Simulation summary

[HSE06 hybrid DFT] β-pearl ash: calculated E_gap = 5.8 eV
[GGA-PBE] CsNbB2O6 [Pmn21]: calculated E_gap = 3.5 eV
[HSE06 hybrid DFT] CuB9N9I [P3]: calculated E_gap = 3.1 eV
[r2SCAN meta-GGA] Cu2O2(SO4) [C2/c]: calculated E_gap = 0.0 eV
[HSE06 hybrid DFT] Ba2IrH5 [Pmn21]: calculated E_gap = 1.3 eV
[r2SCAN+rVV10] AlTeI [P21/m]: calculated E_gap = 1.9 eV
[r2SCAN+U+rVV10] CsTi2ICl4 [C2/m]: calculated E_gap = 2.2 eV
[HSE06 hybrid DFT] Ba2YAuO4 [P4/mmm]: calculated E_gap = 3.0 eV
[r2SCAN meta-GGA] Ir2NiSi [I4/mcm]: calculated E_gap = 0.0 eV
[HSE06 hybrid DFT] AcFeO3 [Imma]: calculated E_gap = 3.7 eV
[r2SCAN+rVV10] NbTe2Br2 [C2/m]: calculated E_gap = 0.2 eV
[r2SCAN meta-GGA] Cs2Pt3As4 [Fmmm]: calculated E_gap = 0.0 eV
[HSE06 hybrid DFT] KBiZn2Te4 [P-3m1]: calculated E_gap = 1.9 eV
[r2SCAN meta-GGA] orthorhombic yttrium indium oxide: calculated E_gap = 3.4 eV; vs measured: YInO3 (P63cm): band gap 3.8 eV (powder, diffuse reflectance edge)
[r2SCAN+U] Y2MnO4(AsO4) [I-4m2]: calculated E_gap = 1.9 eV
[HSE06+D3] sodium trifluorostannate [P63mc]: calculated E_gap = 5.3 eV
[DD-r2SCANH with spin-orbit coupling] Li2SnBr6 [R-3]: calculated E_gap = 4.1 eV
[GGA-PBE] Th2AsI2 [R-3m]: calculated E_gap = 0.0 eV
[HSE06 hybrid DFT] Li2Ag4(CO3)3 [P1]: calculated E_gap = 2.5 eV
[r2SCAN meta-GGA] Ba3Ce4O9 [R3]: calculated E_gap = 0.0 eV
[r2SCAN+U] AgNiF3 [R-3c]: calculated E_gap = 2.5 eV
[HSE06 hybrid DFT] Cs2GaAlH4 [Pmma]: calculated E_gap = 1.3 eV
[HSE06 hybrid DFT] Mg3O(CN2)2 [P-3m1]: calculated E_gap = 5.0 eV
[r2SCAN meta-GGA] ordered AgBr0.5Cl1.5 [R-3m]: calculated E_gap = 0.8 eV